Simulation summary

| Formula | Symmetry | System | Functional | Remark | Volume [Å³ per atom] | experiment |
|---|---|---|---|---|---|---|
| VReS4 | Cm | at 4 GPa | rVV10 | - | 16.7 | - |
| Ta2Sn3Te10 | P-3m1 | +1% biaxial strain in the (0001) plane | r2SCAN+D3(BJ) | - | 30.9 | - |
| Pb3STeSe | C2/m | - | MACE-MPA-0 (machine-learned potential) | - | 31.0 | - |
| rhombohedral vanadium rhenium telluride (VRe$_3$Te$_8$) | R$\bar{3}$m | - | rev-vdW-DF2 | - | 24.2 | - |
| monoclinic Ge$_6$SSe$_4$Te | Cm | at 4.5 GPa | PET-OMAD-S (machine-learned potential) | - | 20.5 | - |
| tetragonal dimolybdenum boride | - | - | PBEsol | - | 12.0 | volume = 12.15 Å³/atom (diffraction) |
| rhombohedral NiAgCu$_5$ intermetallic | R3m | - | HSE06 | - | 12.7 | - |
| tetragonal AlGaSnBi$_2$ intermetallic | P4$_2$/mmc | - | PBEsol | - | 25.5 | - |
| trigonal HfNbCGe | P$\bar{3}$m1 | biaxial ε$_∥$ = +1.2%, (11$\bar{2}$0) plane | PBEsol | - | 15.0 | - |
| RuMo3 | P21/m | - | CHGNet 0.3.0 (machine-learned potential) | doubtful: it relaxed to a cell whose proportions differ from the given one's by over 8% | 15.5 | - |
| trigonal In$_2$Ga$_2$PSb$_3$ | P3m1 | at 6 GPa | rVV10 | - | 28.1 | - |
| rhombohedral Ga$_6$AlAsSb$_6$ | R3m | biaxial ε$_∥$ = +2%, (0001) plane | PET-OMAD-S (machine-learned potential) | - | 28.6 | - |